First-principles data

revTPSS run on Hf3Ge3N8 in #146 finished: computed Eg = 1.32 eV
PBE+D3(BJ) run on 4H-tin disulfide finished: computed Eg = 1.08 eV; vs observed: band gap 2.22 eV (4-layer polytype, optical absorption)
HSE06@PBE run on Ge2NPO in #9 finished: computed Eg = 3.32 eV
PW91 run on TaNiAl2 in #119, uniaxially strained by +3% along [110], zero transverse strain finished: computed Eg = 0.00 eV
HSE06 run on ordered Si0.5Ge0.5 in #166 finished: computed Eg = 1.02 eV; vs observed: Si0.5Ge0.5 (alloy, amorphous): optical gap 1.43 eV (film, hydrogenated a-Si,Ge:H, about 50 at.% Ge, magnetron sputtered, Tauc plot)
GW (G₀W₀@PBE) run on tin (Sn) in #227, at p = 8 GPa finished: computed Eg = 0.60 eV; vs observed: Sn (α (gray tin), Fd-3m) at ambient pressure: band gap 0.0 eV (zero-gap)
LDA run on Ru2ZrTiN4 in #65, at p = 2 GPa finished: computed Eg = 0.00 eV
PBE+D4 run on CaB6 in Pm-3m, +1.6% biaxial strain in the (110) plane finished: computed Eg = 0.00 eV; vs observed: unstrained CaB6 (Pm-3m): band gap 1.0 eV (at X point, approximate, ARPES)
HSE06 run on hexagonal nickel(II) telluride finished: computed Eg = 0.00 eV
HSE06 run on Cd3BeSe3Te in P3m1 finished: computed Eg = 1.83 eV
HSE06@PBE run on Ga2AlN3 in #8 finished: computed Eg = 3.66 eV; vs observed: Ga2AlN3 (alloy, P63mc): band gap 4.09 eV (film, photoluminescence peak)
GW (G₀W₀@PBE) run on rock-salt AgBr in Fm-3m finished: computed Eg = 1.80 eV; vs observed: band gap 2.5 eV (powder, UV-vis diffuse reflectance)